Q: What does PET-MAD-S 1.6+D3(BJ) (machine-learned potential) give for Pt3 S2 Se4 (space group C2/m, No. 12) (-2.4% biaxial strain in the (001) plane) (remark: without LO-TO splitting)?
A: The highest Γ-point phonon frequency is 324 cm^-1.

Task: estimate the EAM (force field) result for Ag1 Al1 Co1 (space group F-43m, No. 216) (remark: not the ground state; without LO-TO splitting).
Answer: highest Γ-point phonon frequency 239 cm^-1

Q: What does DFT-PBE give for beta-Cu2HgI4 (space group I-42m) (-1.2% uniaxial strain along [110])?
A: The calculated E_g^dir is 0.533 eV.
Measurements on Cu2HgI4 (I-42m) find a band gap of 1.96 eV (film, optical measurement).

Task: estimate the DFT-PBE result for A15 Ti3Ir (-2.4% uniaxial strain along [111]).
Answer: electronic density of states near the Fermi level (within about 0.2 eV) 1.296 states/eV per atom, elastic strain energy -0.418 meV atom⁻¹ and applied uniaxial stress (σ > 0 for tension) -0.905 GPa

Q: What does DFT-PBE give for Cd1 Mg1 O4 Zn2 (space group R3m, No. 160) (-1.5% biaxial strain in the (0001) plane)?
A: The calculated E_g^dir is 0.507 eV.

Q: What does DFT-PBEsol give for Mn2FeNi3 (space group Pmmm) (-1% uniaxial strain along [100])?
A: The electronic density of states near the Fermi level (within about 0.2 eV) is 1.242 states/eV per atom, the spin polarization near E_F is 31.36 % and the maximum spin magnetic moment on a single atom is 2.318 μB.

Task: estimate the PET-OMat-S (machine-learned potential) result for Al1 Mg2 Nb1 S6 (space group R3, No. 146).
Answer: ΔH_f -1.07 eV atom⁻¹

Task: estimate the DFT (LDA) result for Al2 Ge1 O7 Si1 (space group Cm, No. 8).
Answer: CBM effective mass 0.45 m_e